formula  space group  system  observed  theory  remark  average volume per atom [A^3/atom]
In4Co4BiSb3  P-43m  -  -  r2SCAN  -  19.8
Ta2Nb2CN  P3m1  under biaxial strain of -1% in the (0001) plane  -  PET-MAD-S 1.6 (machine-learned potential)  -  13.6
K2ZnCdSTe2  Cm  -  -  PET-OMAD-S (machine-learned potential)  -  30.8
Nb2C (niobium subcarbide)  P-3m1  -  -  r2SCAN  -  14.1
Pd2Cl5F3  Cm  -  -  WC  -  18.5
MgZrAuAg  F-43m  -  -  r²SCAN+SOC  -  18.7
Li2HgSnSeTe3  Cm  +0.8% [010] uniaxial strain  -  LDA  -  29.3
CdO (cadmium(II) oxide)  Fm-3m  under biaxial strain of +0.8% in the (001) plane  unstrained CdO (Fm-3m): volume 12.95 Å³/atom (diffraction)  HISS  -  12.9
cubic magnesium metasilicate perovskite  -  -  MgSiO3 (Pbca): volume 10.41 Å³/atom (diffraction)  r2SCAN  -  8.5
K2AlTlTe4  I-42m  -  -  HISS  -  34.2
AgCNS  Pnnm  under biaxial strain of +0.75% in the (001) plane  unstrained AgCNS (Pnnm): volume 20.16 Å³/atom (diffraction)  r2SCAN  -  20.3
MgZnO2  R3m  -  -  PBEsol  -  11.8
antifluorite lithium telluride  -  under biaxial strain of -1% in the (001) plane  unstrained Li2Te (Fm-3m): volume 22.93 Å³/atom (diffraction)  SevenNet-0 (machine-learned potential)  -  22.6
Pt5Au  P4/mmm  at 5 GPa  -  PBEsol  -  15.1
Ag2Au  I4/mmm  -  -  PET-OMat-S (machine-learned potential)  -  17.8
CaLa2Co2  P2/m  -  -  HSEsol  doubtful: this method may have relaxed the cell to another structure than the given one  26.1
Ga3In2As4Sb  Cm  -  -  r²SCAN+rVV10  -  25.8
tetragonal magnesium hydride  -  -  volume 10.27 Å³/atom (diffraction)  PET-OMAD-S (machine-learned potential)  -  10.0
Ca2Cl3F  Pmn21  -  -  PET-MAD-S 1.6 (machine-learned potential)  -  21.4
Pt2Au  I4/mmm  -  -  PBEsol  -  15.7
Cs2NaNbSe4  I-42m  -  -  vdW-DF3-opt1  -  33.4
Ta2O5 (tantalum(V) oxide)  Pmmn  under 20 GPa  Ta2O5 (Pmmm) at ambient pressure: volume 12.73 Å³/atom (diffraction)  r2SCAN  -  12.9
KAlSnO4  I-4  -  -  SevenNet-0+D3(BJ) (machine-learned potential)  -  17.9
LaCd3Al2  P6/mmm  -  -  rev-vdW-DF2  -  23.2